Calculated properties

[optB88-vdW] half-Heusler LuNiSb (space group F-43m), (110) surface, 10.9 Å film: E_vac − EF = 3.8 eV
[PBEsol] Ni4GeSi, film, in (010) orientation,, film thickness ~10 Å, plane indexed on the ordered lattice: E_vac − EF = 4.7 eV
[PBE+D3(BJ)] HfSeS (space group C2/m): density ρ = 6.984 g/cm^3, average nearest-neighbor distance ⟨dNN⟩ = 2.577 Å, length of lattice vector a = 13.37 Å, b-axis length = 3.664 Å, lattice parameter c = 6.329 Å, angle between the a and c axes of the conventional cell = 117.3 deg
[PBEsol] TaS2, substitutional selenium impurity at the sulfur site in a sheet, on 1 of 24 sublattice sites: electronic DOS in a window of about ±0.4 eV centered on the Fermi energy = 0.438 states/eV per atom
[rev-vdW-DF2] WSSe (space group Cm), free-standing 2D crystal, N = 2 layers (remark: doubtful): IP = 5.3 eV
[PBEsol+D3(BJ)] InP(110), 8.3 Å slab: CBM depth below vacuum = 4.0 eV; vs observed: electron affinity 4.4 eV ((110) face, derived from the photoelectric threshold)
[HSE06@PBE] monoclinic Ga2O3(100), 18.2 Å slab: calculated direct band gap = 3.658 eV; vs observed: bulk Ga2O3 (β, monoclinic, C2/m): smallest direct gap 4.76 eV
[r2SCAN+D3(BJ)-ATM] HfZr2Ti2N5 (space group Cm), substitutional oxygen impurity at the nitrogen site (next to 1 Hf, 1 Ti and 4 Zr), on 1 of 15 sublattice sites (remark: doubtful: it includes the strain energy of another functional's geometry): substitution energy E_sub = -1.5 eV
[PBE] AlN (space group F-43m), (110) surface, 7.7 Å film: CBM depth below vacuum = 3.2 eV; vs observed: AlN (phase not stated): electron affinity 1.9 eV (clean surface, approximate)
[r2SCAN] perovskite RbVF3: largest local magnetic moment (spin contribution) = 2.674 μB
[PBEsol] TiTaSi2(010) (space group P-6m2), 8.7 Å slab: E_vac − EF = 3.6 eV
[HSE06@PBE] NaBiCl4, free-standing 2D crystal: CBM depth below vacuum = 4.4 eV